First-principles data

[DFT-r2SCAN] zirconium cobalt (space group Cmcm, #63): volume = 16.4 Å³/atom [measured: ZrCo (Pm-3m): volume = 16.09 Å³/atom (diffraction)]
[DFT-r2SCAN] Fe₂Pt₃Al(0 0 1) slab (space group C2/m, #12): surface formation energy = 2.07 J m⁻²
[DFT-r2SCAN] Y2Mn2O7 (space group Fd-3m), (331) surface (remark: may be polar): surface formation energy = 1.55 J m⁻²
[DFT-PBEsol] Ni₃B₄(1 2 1) slab (space group Immm, #71), spin polarization neglected: work function φ = 5.34 eV
[DFT-r2SCAN] RuSb₂O₆ (space group P4₂/mnm, #136): rigidity modulus = 86 GPa, Young's modulus of elasticity = 225 GPa
[DFT-r2SCAN] Al₃Mo₇N₁₂ (space group P312, #149): E_f = -0.80 eV per atom
[r²SCAN+U] NaAg₃Ru₂(SO₄)₆ (space group P1̄, #2): rigidity modulus = 21 GPa, Young's modulus of elasticity = 54 GPa
[G0W0 from r²SCAN (with r²SCAN's spin-orbit coupling added)] MgHfI₃Cl₃ (space group R3, #146): calculated minimum direct band gap (G0W0+SOC) = 3.84 eV, calculated ΔEg (direct minus fundamental, SOC-corrected G0W0) = 0.00 eV
[DFT-r2SCAN] Na7Ir8O24 (space group R3) (remark: without spin-orbit coupling): calculated electronic band gap = 0.14 eV
[DFT-r2SCAN] Ir3Au2B2 (space group P63/mmc): rigidity modulus = 59 GPa, Young's modulus of elasticity = 164 GPa
[DFT-r2SCAN] Ti₈W₁₇Al₇ (space group Fm3̄m, #225): E_f = -0.08 eV per atom
[DFT-r2SCAN] Rh₂PtGe₃(0 1 1) slab (space group Pnma, #62): work function φ = 4.53 eV